crystal & space group & case & observed & functional & remark & result \\
\hline
TiSSe & - & 2D slab, using the MoSSe cell parameters & - & vdW-DF-C09 & - & calculated band gap 0.00 eV \\
rhombohedral NaLuS$_2$ & R$\bar{3}$m, #166 & uniaxial [1$\bar{1}$00] strain of +1.5% & unstrained NaLuS2 (R-3m): volume 21.49 Å³/atom (293 K, diffraction) & r²SCAN & - & volume 21.8 Å³ per atom \\
rhombohedral BaNb$_3$O$_6$ & R3m, #160 & uniaxial [0001] strain of -1% & - & GGA-PBE & - & density of states within about 0.2 eV of the Fermi level 0.312 states/eV per atom \\
monoclinic Ca$_2$SiO$_4$ & P2$_1$/c, #14 & uniaxial [100] strain of -3% & unstrained Ca2SiO4 (P21/c): volume 12.32 Å³/atom (diffraction) & rigid-ion Morse (force field) & - & volume 13.6 Å³ per atom \\
Si6GeC5 & P31m & -1.5% uniaxial strain along [11-20] & - & PBE0@PBE & - & calculated band gap 2.76 eV \\
tetragonal NiAl$_2$ & I4/mmm, #139 & biaxially strained by +1% in the (001) plane, cell otherwise fixed & - & r²SCAN & - & density of states within about 0.2 eV of the Fermi level 0.257 states/eV per atom; mean Fermi velocity 8.055 10⁵ m/s \\
rhombohedral RhAl & R$\bar{3}$m, #166 & - & - & PET-OMat-S (machine-learned potential) & - & elastic Debye temperature 429.1 K \\
Sr3Ni2O5 & Immm & +2.4% biaxial strain in the (100) plane & - & vdW-DF2 & doubtful & volume 15.4 Å³ per atom \\
trigonal YLuO$_3$ & P$\bar{3}$m1, #164 & +0.5% (0001) biaxial strain & - & GGA-PBEsol & - & volume 12.8 Å³ per atom \\
trigonal BAlAsSb & P3m1, #156 & - & - & GGA-PBEsol & - & density of states within about 0.2 eV of the Fermi level 0.239 states/eV per atom; mean Fermi velocity 5.601 10⁵ m/s \\
monoclinic GeSi$_2$O$_6$ & C2, #5 & +1.5% (010) biaxial strain & - & GGA-PBE & doubtful & hole mass (harmonic mean over directions) 3.637 m_e \\
CuSiC & F-43m & - & - & GGA-PBEsol & - & formation energy 1.34 eV per atom \\
2H-CuScO$_2$ & P6$_3$/mmc, #194 & - & - & PET-OMAD-S (machine-learned potential) & without LO-TO splitting & highest zone-center phonon 739 cm⁻¹ \\
orthorhombic SrCuO$_2$ & Cmcm, #63 & -1% (001) biaxial strain & - & GGA-PBE & - & volume 14.5 Å³ per atom \\
monoclinic Al$_2$Ga$_2$P$_3$As & Pm, #6 & - & - & PET-MAD-S 1.6 (machine-learned potential) & - & volume 21.0 Å³ per atom \\
tetragonal HfTi$_2$N$_3$ & I4/mmm, #139 & - & - & GGA-PBE & - & lattice constant a 3.091 Å; lattice constant c 13.12 Å; density 8.377 g/cm³; mean distance to the nearest neighbour 2.106 Å; shortest distance from Hf to its first shell of neighbours 2.186 Å; longest distance from Hf to its first shell of neighbours 2.202 Å \\
rhombohedral SnSi$_9$ & R3m, #160 & sheared by +1.5% between the [11$\bar{2}$0] and [0001] axes & - & GGA-PBE & - & energy relative to the unstrained cell 0.673 meV/atom; shear stress 0.662 GPa \\
rhombohedral Sc$_2$MgO$_4$ & R3m, #160 & - & - & SevenNet-l3i5 (machine-learned potential) & - & shear modulus (Hill average) 57.45 GPa; Young's modulus (Hill average) 151.9 GPa; elastic constant C11 242.1 GPa; elastic constant C12 143.9 GPa; elastic constant C13 86.69 GPa; elastic constant C33 190.8 GPa \\
cubic TmFeGe$_3$ & Pm$\bar{3}$m, #221 & - & - & GGA-PBE & - & formation energy -0.28 eV per atom \\
monoclinic Co$_2$TiAl$_4$ & Cm, #8 & uniaxial [001] strain of -0.75% & - & DFT-LDA & - & calculated band gap 0.00 eV \\
orthorhombic Pb$_2$ZrSnO$_6$ & Amm2, #38 & - & - & r²SCAN & - & energy relative to the Pmm2 order -8.404 meV/atom \\
ScSbSeTe2 & - & sheet & - & r²SCAN & doubtful & electron affinity 4.86 eV \\
hexagonal Ga$_2$AlSb$_3$ & P6$_3$mc, #186 & - & - & GGA-PBE & - & formation energy -0.15 eV per atom \\
In2PBi & R3m & -2.4% uniaxial strain along [11-20] & - & GGA-PBEsol & - & volume 31.0 Å³ per atom \\
rhombohedral CoNi$_3$Si$_8$ & R$\bar{3}$m, #166 & - & - & GGA-PBE & - & formation energy -0.40 eV per atom \\
cubic PtAg$_3$ & Pm$\bar{3}$m, #221 & - & - & rev-vdW-DF2 & - & density of states within about 0.2 eV of the Fermi level 0.318 states/eV per atom; mean Fermi velocity 8.866 10⁵ m/s; shear modulus (Hill average) 37.93 GPa; Young's modulus (Hill average) 103.8 GPa; elastic constant C11 158.6 GPa; elastic constant C12 117.0 GPa \\
rhombohedral ZnSnO$_3$ & R3c, #161 & biaxially strained by +3% in the (0001) plane, cell otherwise fixed & - & rigid-ion Morse (force field) & - & energy relative to the unstrained cell 24.15 meV/atom; mean in-plane stress, positive in tension 10.88 GPa \\
α-quartz SiO$_2$ & - & - & - & r²SCAN & - & energy relative to the P3221 structure 0.00 meV/atom \\
FeCoB2 & I-4m2 & - & - & GGA-PBE & - & formation energy -0.36 eV per atom \\
hexagonal Ti$_4$AlN$_3$ & P6$_3$/mmc, #194 & +2% (0001) biaxial strain & unstrained Ti4AlN3 (P63/mmc): highest zone-centre phonon 592 cm⁻¹ (300 K, Raman scattering) & PET-MAD-S 1.6 (machine-learned potential) & without LO-TO splitting & highest zone-center phonon 578 cm⁻¹ \\
trigonal In$_2$PAs & P3m1, #156 & - & - & GGA-PBEsol & doubtful: the gap is so narrow that the bands may be crossed or inverted & calculated smallest direct gap 0.060 eV \\
rhombohedral NaHF$_2$ & R$\bar{3}$m, #166 & uniaxial [0001] strain of -3.6% & - & optB86b-vdW & - & lowest optical phonon at the zone centre (negative if imaginary) 162.8 cm⁻¹ \\